{"compound": "ordered In0.25Ga0.25Al0.5N", "space_group": "P3m1, No. 156", "method": "SevenNet-0 (machine-learned potential)", "atomic volume [Å^3/atom]": 12.2}
{"compound": "AlBNP", "space_group": "P-6m2, No. 187", "method": "rVV10", "atomic volume [Å^3/atom]": 16.2}
{"compound": "ordered InP0.2As0.4Sb0.4", "space_group": "Cm, No. 8", "system": "ε_biax = -2.4% in the (010) plane", "method": "PET-OMat-S (machine-learned potential)", "atomic volume [Å^3/atom]": 30.6}
{"compound": "RuCo3NiSi10", "space_group": "Cm, No. 8", "system": "at a pressure of 8 GPa", "method": "GFN1-xTB (tight binding)", "atomic volume [Å^3/atom]": 13.7}
{"compound": "Hf5Al2C3", "space_group": "R-3m", "method": "r2SCAN", "atomic volume [Å^3/atom]": 15.8}
{"compound": "ordered Sc0.4In0.4Al0.2N", "space_group": "C2/m, No. 12", "method": "r2SCAN", "atomic volume [Å^3/atom]": 11.4}
{"compound": "AsGa2AlP4", "space_group": "P-4m2", "method": "PBEsol", "atomic volume [Å^3/atom]": 21.2}
{"compound": "Ag3Al5", "space_group": "Amm2, No. 38", "system": "ε_[001] = +2.25%, uniaxial", "method": "PBEsol", "atomic volume [Å^3/atom]": 16.3}
{"compound": "Cu2InAlSe4", "space_group": "I-4", "method": "PBEsol", "atomic volume [Å^3/atom]": 22.7}
{"compound": "ω-Zr", "method": "PBEsol", "atomic volume [Å^3/atom]": 22.2, "lab value": "Zr (Im-3m): volume 23.72 Å³/atom (diffraction)"}
{"compound": "VNb2GeSi5", "space_group": "I4mm, No. 107", "method": "PBE", "atomic volume [Å^3/atom]": 14.5}
{"compound": "ordered SnS0.4Se0.6", "space_group": "R-3m, No. 166", "method": "PBE", "atomic volume [Å^3/atom]": 26.6}